Simulation summary

MoS₂, sheet, biaxial strain ε∥ = +2.4%
functional: DFT (PBEsol)
elastic strain energy: 16.41 meV/atom
mean in-plane stress (σxx + σyy)/2 (negative in compression): 3.823 N/m

TiWSi₂ (space group Pmc2₁)
functional: DFT (LDA)
remark: doubtful: it includes the strain energy of another functional's geometry
ΔHf: -0.4 eV per atom

TlAgTeO₃ (space group Iba2), strained +2.25% in shear between [100] and [010]
functional: rev-vdW-DF2
electron band mass: 0.58 mₑ

HgSO₄ (space group Pmn2₁)
functional: PW91
computed smallest valence-to-conduction band gap at the same k-point: 1.709 eV

Cs₃SbAsCl₉ (space group P3m1)
functional: HSE06@PBE
computed smallest valence-to-conduction band gap at the same k-point: 3.299 eV

Pb₃Sn (space group P4̄m2), in the unit cell of GePb₃
functional: DFT (LDA)
D(E) averaged from about 0.2 eV below to about 0.2 eV above EF: 0.224 states/eV per atom

NbZr₂Hf₂C₃N₂ (space group Imm2), (100) biaxial strain, ε = -3%
functional: PET-OMat-S (machine-learned potential)
volume: 12 A^3/atom

Ti₂LuScO₆ (space group P3̄m1), (101̄0) in-plane biaxial strain of +2.4%, no out-of-plane cell relaxation
functional: vdW-DF-C09
D(E) averaged from about 0.2 eV below to about 0.2 eV above EF: 0.475 states/eV per atom
spin polarization near EF: 57.96 %
maximum spin magnetic moment on a single atom: 0.503 μB

hexagonal TiBaO₃ (space group P6₃/mmc), -2% uniaxial deformation along [11̄00]
functional: DFT (PBE)
remark: without LO-TO splitting
highest phonon wavenumber at q = 0 (without LO–TO splitting): 754 cm⁻¹
observed: unstrained TiBaO3 (P4mm): highest zone-centre phonon 515 cm⁻¹ (single crystal, Raman)

Mo₃ZrTe₈ (space group Pm), at 2 GPa
functional: rVV10
volume: 26 A^3/atom

Ga₂In₂S₃Te, sheet
functional: hybrid DFT (HSE06)
ionization energy: 6.0 eV

ZnMgO₂ (space group R3m)
functional: rSCAN
ΔHf: -2.3 eV per atom

SnGe2O6 (space group C2), +2% biaxial strain in the (010) plane
functional: GW (G0W0 from PBE)
computed smallest valence-to-conduction band gap at the same k-point: 4.805 eV

Zn2HfGeO6 (space group R3)
functional: SevenNet-l3i5 (machine-learned potential)
lowest ω_opt(Γ) (< 0 if imaginary): 74.35 cm⁻¹

PbGeO₄ (space group Cmmm)
functional: DFT (PBE)
volume: 12 A^3/atom

cubic TiSrO₃ (space group Pm3̄m)
functional: DFT (PBE)
computed bandgap energy: 1.9 eV
observed: band gap 3.2 eV (298 K)

LiH2N (space group I-4)
functional: PBE+D3(BJ)
volume: 7 A^3/atom
observed: volume 8.13 Å³/atom (diffraction)

MoWSe₄, sheet, biaxial strain ε∥ = -2%
functional: PW91
electron affinity: 3.7 eV

Si₂GeSn (space group Pmm2), (001) biaxial strain, ε = +2%
functional: DFT (LDA)
largest Si–ligand distance in the first coordination shell: 2.559 Å
perpendicular strain ε⊥ along the (001) normal: -1.768 %

YLu2ScO6 (space group R3), +1% biaxial strain in the (11-20) plane, other dimensions held
functional: DFT (r2SCAN)
electron band mass: 0.53 mₑ

rock-salt MgS, (001) biaxial strain, ε = +3%
functional: DFT (PBE)
mass density: 2.518 g/cc
average nearest-neighbor distance: 2.568 Å
minimum first-shell coordination distance d_min of S: 2.568 Å
largest S–ligand distance in the first coordination shell: 2.690 Å
perpendicular strain ε⊥ along the (001) normal: -1.685 %
observed: unstrained MgS (cubic, Fm-3m): density 2.68 g/cm³ (theoretical density)

HfSnTe2Se2 (space group C2)
functional: PW91
electron band mass: 0.60 mₑ

zinc-blende SnC
functional: PET-OMat-S (machine-learned potential)
volume: 16 A^3/atom

Pd3Ni3Si2 (space group Pmmm)
functional: DFT (PBE)
remark: doubtful: it includes the strain energy of another functional's geometry
ΔHf: -0.4 eV per atom